Calculated properties

At the DFT (PBEsol) level, Cu4 Nb1 Zn1 [#216] shows an electrical resistivity at 300 K of 46.8 μΩ cm.
According to DFT-LDA, Cd1 Cs1 Na1 O2 [#12] has a ΔE_f of -1.31 eV/atom.
According to MACE-MPA-0 (machine-learned potential), Cd1 Mg1 Se7 Zn5 [#160] has a single-crystal elastic constant C44 of 17.02 GPa, a Poisson's ratio (Hill) of 0.321, a polycrystalline longitudinal elastic wave velocity v_l of 4.072 km s⁻¹, a polycrystalline transverse sound velocity of 2.091 km s⁻¹ and a θ_D from elastic constants of 238.2 K.
At the HSE06 hybrid DFT level, InTaO4 [I41/a] (on the lattice of BiTaO4) shows a min. optical phonon freq. at Γ (imag. as negative) of -63.06 cm-1.
According to GW (G0W0 from r²SCAN), Ag2 Si1 Te4 Zn1 [#82] has a calculated E_g^dir of 1.593 eV.
At the PET-OMAD-S (machine-learned potential) level, Bi1 Ca2 Hg1 N1 [#123] shows a mean atomic volume of 21.6 Å3/atom.
According to PET-MAD-S 1.6+D3(BJ) (machine-learned potential), B2 C8 Hg1 N8 [#164] (biaxial ε_∥ = -3%, (0001) plane) (remark: without LO-TO splitting) has a top zone-centre optical mode of 2217 cm-1.
At the MVS level, Ag3 Cu3 Mo2 [#38] shows a D(E) averaged from about 0.2 eV below to about 0.2 eV above E_F of 0.849 states/eV per atom.
At the HSE03 level, Cu1 In1 [#194] shows a min. optical phonon freq. at Γ (imag. as negative) of 91.88 cm-1.
According to TASK, Ag1 Al1 Te2 [#122] (under an applied pressure of 4 GPa) has a calculated electronic band gap of 2.81 eV. Measurements on Ag1 Al1 Te2 (I-42d) at ambient pressure find a band gap of 2.35 eV.
At the DFT (PBEsol) level, V1 W1 Zr1 [#129] (cell parameters taken from TiVW) shows a D(E) averaged from about 0.2 eV below to about 0.2 eV above E_F of 1.111 states/eV per atom, a direction-averaged Drude plasma frequency of 5.764 eV, an ab-plane unscreened plasma frequency of 6.305 eV, an intraband plasma frequency ω_p (E ∥ c) of 4.493 eV, a directionally averaged resistivity–mean free path product of 6.339 10⁻¹⁶ Ω m² and a resistivity–mean free path product in the basal plane of 5.285 10⁻¹⁶ Ω m².
At the TASK level, Cs1 K1 Li2 S2 [#99] shows a hole effective mass (harmonic mean over directions) of 1.316 mₑ.
According to r²SCAN+D3(BJ), β-As2Te3 [#166] (biaxial ε_∥ = -1.6%, (0001) plane) has a cell parameter a of 3.980 Å, a c-axis length of 30.24 Å, a mass density of 6.396 g/cm³, an average distance from each atom to its closest neighbor of 2.837 Å, a min. Te–1NN distance of 2.807 Å and a distance from Te to its farthest first-shell neighbor of 2.957 Å. In experiments on unstrained As2Te3 (R-3m), a = 4.047, c = 29.492 Å (300 K, powder diffraction). In experiments on unstrained As2Te3 (monoclinic, C2/m), the density is 6.25 g/cm³.
At the r2SCAN meta-GGA level, Ba2 S5 Se1 [#5] (remark: doubtful) shows an average electronic part of the relative permittivity of 4.781 and a static refractive index n(0) averaged over directions of 2.187.
According to r2SCAN meta-GGA, Mg2CdTeO6 [R3] has a mean atomic volume of 11.5 Å3/atom.
At the r2SCAN meta-GGA level, Hg7S2Te5 [R3m] shows a ΔE_f of -0.17 eV/atom.